{"formula": "VIr3", "sg": "I4/mmm", "xc": "DFT-r2SCAN", "lattice parameter a [Å]": 3.819, "c-axis length [Å]": 7.601}
{"formula": "MnSe", "sg": "P6₃/mmc, No. 194", "xc": "DFT-PBEsol", "remark": "not the ground state", "lattice parameter a [Å]": 3.771, "c-axis length [Å]": 5.704, "ρ [g/cm³]": 6.332, "average nearest-neighbor distance [Å]": 2.602, "shortest interatomic distance [Å]": 2.602, "experiment": "a = 3.87, c = 6.3 Å (NiAs type, powder, 4.2 K, neutron diffraction); MnSe (Fm-3m): density = 5.59 g/cm³"}
{"formula": "MgZnGe2O6", "sg": "R3", "case": "Au substituting for Zn, 1 in 4", "xc": "DFT-PBE", "lattice parameter a [Å]": 5.051, "c-axis length [Å]": 14.20, "mean distance between the dopant and its 3 nearest neighbours [Å]": 2.185, "change in average atomic volume [%]": 2.327}
{"formula": "BiSe", "sg": "Fm-3m", "xc": "DFT-PBEsol", "lattice parameter a [Å]": 6.058, "ρ [g/cm³]": 8.601, "average nearest-neighbor distance [Å]": 3.029, "mean interatomic distance between bismuth and its 6 nearest neighbouring atoms [Å]": 3.029, "experiment": "a = 5.99 Å (halite, 298 K); BiSe (P-3m1): density = 7.98 g/cm³"}
{"formula": "Si₄CGe₃", "sg": "Amm2, No. 38", "case": "P_{C}, site fraction 1/4", "xc": "DFT-PBEsol", "lattice parameter a [Å]": 3.775, "b lattice parameter [Å]": 7.577, "c-axis length [Å]": 10.64, "mean distance between the dopant and its 4 nearest neighbours [Å]": 2.475, "change in average atomic volume [%]": 3.190}
{"formula": "ordered In₀.₅Al₁.₅O₃", "sg": "R3, No. 146", "xc": "DFT-PBE", "lattice parameter a [Å]": 5.006, "c-axis length [Å]": 13.46, "ρ [g/cm³]": 4.974, "average nearest-neighbor distance [Å]": 1.912, "mean interatomic distance between aluminum and its 6 nearest neighbouring atoms [Å]": 1.954}
{"formula": "ScBSe₃", "sg": "I4̄m2, No. 119", "case": "Si_{B}, 1 in every 5, with -1.5% equibiaxial strain parallel to (001) in the ordered crystal's frame", "xc": "DFT-PBE", "lattice parameter a [Å]": 3.570, "c-axis length [Å]": 16.26, "mean distance between the dopant and its 4 nearest neighbours [Å]": 2.366, "change in average atomic volume [%]": 2.402}
{"formula": "orthorhombic GeS", "xc": "rev-vdW-DF2", "lattice parameter a [Å]": 10.57, "b lattice parameter [Å]": 3.685, "c-axis length [Å]": 4.278, "experiment": "a = 10.44, b = 3.65, c = 4.3 Å (diffraction, on the paper's own axes)"}
{"formula": "BiLuO₃", "sg": "P3m1, No. 156", "xc": "DFT-PBE", "lattice parameter a [Å]": 3.703, "c-axis length [Å]": 6.010, "ρ [g/cm³]": 10.05, "average nearest-neighbor distance [Å]": 2.296, "mean interatomic distance between lutetium and its 7 nearest neighbouring atoms [Å]": 2.350}
{"formula": "SiC", "sg": "Cm, No. 8", "xc": "DFT-PBE", "lattice parameter a [Å]": 10.58, "b lattice parameter [Å]": 3.013, "c-axis length [Å]": 7.821}
{"formula": "ScGaN2", "sg": "P-4m2", "case": "O substituting for N, 25% O", "xc": "DFT-PBEsol", "lattice parameter a [Å]": 3.346, "c-axis length [Å]": 4.644, "mean distance between the dopant and its 4 nearest neighbours [Å]": 2.109, "change in average atomic volume [%]": 1.509}
{"formula": "CsH₂PO₄", "sg": "P2₁/m, No. 11", "xc": "DFT-r2SCAN", "lattice parameter a [Å]": 4.917, "b lattice parameter [Å]": 6.295, "c-axis length [Å]": 7.883, "experiment": "a = 7.912, b = 6.383, c = 4.882 Å (295 K, on the paper's own axes)"}
{"formula": "ordered Sc₀.₅In₀.₅N", "sg": "P4/mmm, No. 123", "case": "C_{N} (next to 2 In and 4 Sc), site fraction 1/16", "xc": "DFT-PBE", "lattice parameter a [Å]": 3.268, "c-axis length [Å]": 4.634, "mean distance between the dopant and its 6 nearest neighbours [Å]": 2.310, "change in average atomic volume [%]": 0.533}
{"formula": "BiSbSeTe₂", "sg": "R3m, No. 160", "case": "Zn_{Sb}, site fraction 1/7", "xc": "rev-vdW-DF2", "lattice parameter a [Å]": 4.252, "c-axis length [Å]": 30.38, "mean distance between the dopant and its 6 nearest neighbours [Å]": 3.094, "change in average atomic volume [%]": -0.912}
{"formula": "MnFe₂Ge", "sg": "R3̄m, No. 166", "xc": "DFT-PBE", "remark": "doubtful", "lattice parameter a [Å]": 4.027, "c-axis length [Å]": 9.886}
{"formula": "W4S7Se", "sg": "P3m1", "case": "P substituting for Se, 1 in 4", "xc": "PBE+D3(BJ)", "lattice parameter a [Å]": 3.172, "c-axis length [Å]": 24.21, "mean distance between the dopant and its 3 nearest neighbours [Å]": 2.411, "change in average atomic volume [%]": -0.774}
{"formula": "GaAlAsP", "sg": "Pm", "case": "Sb substituting for P (site 3 of 4), 1 in 12", "xc": "DFT-PBEsol", "lattice parameter a [Å]": 6.482, "b lattice parameter [Å]": 11.83, "c-axis length [Å]": 6.819, "mean distance between the dopant and its 4 nearest neighbours [Å]": 2.589, "change in average atomic volume [%]": 1.464}
{"formula": "orthorhombic CaTiO3", "sg": "Pnma", "xc": "DFT-PBEsol", "lattice parameter a [Å]": 5.442, "b lattice parameter [Å]": 7.602, "c-axis length [Å]": 5.344, "ρ [g/cm³]": 4.084, "average nearest-neighbor distance [Å]": 2.027, "shortest interatomic distance [Å]": 1.949, "experiment": "a = 5.444, b = 7.644, c = 5.367 Å (diffraction, on the paper's own axes), density = 4.1 g/cm³ (orthorhombic)"}
{"formula": "NiPtCd2Al8", "sg": "P2/m", "xc": "DFT-PBEsol", "lattice parameter a [Å]": 7.307, "b lattice parameter [Å]": 4.180, "c-axis length [Å]": 7.511}
{"formula": "HfZrWMo3", "sg": "R3m", "case": "Ta substituting for Mo, 1 in 12", "xc": "DFT-PBEsol", "lattice parameter a [Å]": 5.315, "c-axis length [Å]": 13.11, "mean distance between the dopant and its 6 nearest neighbours [Å]": 2.693, "change in average atomic volume [%]": 0.664}
{"formula": "Al₂O₃", "case": "film, in (0001) orientation,, ca. 11 Å thick", "xc": "DFT-PBEsol", "lattice parameter a [Å]": 4.792, "average nearest-neighbor distance [Å]": 1.812, "geometric thickness (center to center of the outermost atoms) [Å]": 8.854}
{"formula": "Ga2Se2S", "sg": "P1", "xc": "DFT-PBE", "lattice parameter a [Å]": 6.631, "b lattice parameter [Å]": 6.724, "c-axis length [Å]": 6.749}
{"formula": "Fe₆PtPd", "sg": "P4/mmm, No. 123", "xc": "DFT-PBEsol", "lattice parameter a [Å]": 3.670, "c-axis length [Å]": 7.353}
{"formula": "ordered Sn₁.₅Ge₀.₅SiN₄", "sg": "Imm2, No. 44", "case": "Sb_{Sn} (6-fold site), site fraction 1/6", "xc": "DFT-PBEsol", "lattice parameter a [Å]": 5.923, "b lattice parameter [Å]": 6.183, "c-axis length [Å]": 8.495, "mean distance between the dopant and its 6 nearest neighbours [Å]": 2.094, "change in average atomic volume [%]": 1.034}